Computed values

Crystal  Symmetry  Case  Theory  Remark  Magnetic moment [μB per atom]  measured
La2Co3  Cmce, No. 64  -1% biaxial strain in the (001) plane  DFT (PBE)  -  0.40  -
Sr2CuCrF9  P2_1, No. 4  -  r2SCAN meta-GGA  -  0.15  -
FeCoPt2  F-43m, No. 216  -  r2SCAN meta-GGA  -  1.45  -
CrNiAs  P-62m, No. 189  +4.5% shear strain between [11-20] and [1-100]  revPBE  -  1.05  CrNiAs (P-62m): net moment = 0.37 μB/atom (at 4.2 K, from magnetisation, by an Arrott plot, on a polycrystal)
Co2NiPt  I4/mmm, No. 139  -  AM05  -  1.12  -
IrCo2  I4/mcm  -  DFT-LDA  -  1.26  -
double perovskite Sr2CoReO6  -  -  r2SCAN meta-GGA  -  0.00  -
IrCo3  R-3m  -  r2SCAN meta-GGA  -  1.60  -
WVS2Se2  P3m1, No. 156  -  DFT-LDA  -  0.00  -
TiBiFe2O6  R3  -1.6% uniaxial strain along [0001]  PBE+U  -  0.10  -
LaBi2FeO6  R3, No. 146  at 5 GPa  r2SCAN meta-GGA  -  0.50  -
SrCo2P2  I4/mmm, No. 139  -0.8% uniaxial strain along [001]  DFT (PBE)  -  0.14  -
Co3ZnF8  P2/m, No. 10  +1.5% uniaxial strain along [010]  DFT (PBEsol)  -  0.75  -
Mn3Fe3Sn2N2  P-4m2, No. 115  -  TPSS  doubtful  0.22  -
tetragonal La2CoO4  I4/mmm  -  DFT (PBE)  -  0.32  -
CrAlO2Cl2  Pmm2, No. 25  +3% uniaxial strain along [010]  SCAN  -  0.50  -
CoSb  P6_3/mmc, No. 194  on the lattice of CoAs  LAK  -  0.00  -
Cu2MnGaSe4  I-4, No. 82  +1% uniaxial strain along [001], other dimensions held  DFT (PBEsol)  -  0.50  -
EuBaHfTiO6  F-43m, No. 216  -2% biaxial strain in the (001) plane  DFT (PBE)  -  0.70  -
DyAlO3  R-3c, No. 167  -  DFT (PBE)  -  1.00  -
MnSiN2  Cm  -4.5% uniaxial strain along [001]  r2SCAN meta-GGA  -  0.00  -
WReS3Se  P3m1  -  r2SCAN meta-GGA  -  0.14  -
LiVSe2  R-3m  at 6 GPa  HSE06 hybrid DFT  -  0.50  -
CdMnTe2  P-3m1, No. 164  -  r2SCAN meta-GGA  not the ground state  1.25  -
TaVS5  Pm, No. 6  -  DFT (PBEsol)  -  0.00  -
shandite Co3Sn2S2  -  -2% biaxial strain in the (11-20) plane  DFT (PBEsol)  -  0.13  unstrained Co3Sn2S2 (R-3m): saturation moment per atom = 0.1243 μB (powder, magnetisation)
CrNb3S6  P6322  +0.5% biaxial strain in the (10-10) plane  DFT (PBEsol)  doubtful  0.30  unstrained CrNb3S6 (sqrt3 x sqrt3 Cr-intercalated 2H-NbS2, P6322): saturation moment per atom = 0.29 μB (4.2 K, M(H) magnetometry)
TiVO4  Cm, No. 8  -  DFT-LDA  -  0.17  -
Co5Ag6Au  P3m1, No. 156  -  DFT (PBEsol)  doubtful  0.45  -
Mg2CdV2O8  P2_1/c, No. 14  -  r2SCAN meta-GGA  -  0.00  -
MnFePtNi5  P4/mmm, No. 123  -  DFT (PBEsol)  -  1.23  -
WNi2Al  Fm-3m, No. 225  on the lattice of TiNi2Al  DFT (PBEsol)  -  0.00  -